First-principles data

In experiments on Ta4AlC3 (P63/mmc), the highest zone-centre phonon is 685 cm⁻¹ (α, highest Raman-active mode, E1g, Raman spectroscopy). Calculations on Ta4AlC3 [P63/mmc] with OFR2 (remark: without LO-TO splitting) yield a highest optical phonon frequency at Γ of 673 cm-1.

Experiment gives CuI (F-43m) a highest zone-centre phonon of 133.3 cm⁻¹ (zinc blende (gamma), single crystal, 10 K, first-order Raman scattering). With PBE+D3, we obtain for γ-copper(I) iodide [F-43m, No. 216] (remark: without LO-TO splitting) a highest optical phonon frequency at Γ of 143 cm-1.

Measurements on ZnMn2O4 (I41/amd) find a highest zone-centre phonon of 679 cm⁻¹ (tetragonal spinel, ceramic, 300 K, micro-Raman scattering). With DFT-PBE, we obtain for zinc manganite (ZnMn2O4) [I41/amd, No. 141] (remark: without LO-TO splitting) a highest optical phonon frequency at Γ of 637 cm-1.

Measurements on SrTiO3 (Pm-3m) find a highest zone-centre phonon of 546 cm⁻¹ (cubic perovskite, earlier experimental reports). With DFT-HSE06, we obtain for cubic SrTiO3 [Pm-3m] (remark: without LO-TO splitting) a highest optical phonon frequency at Γ of 536 cm-1.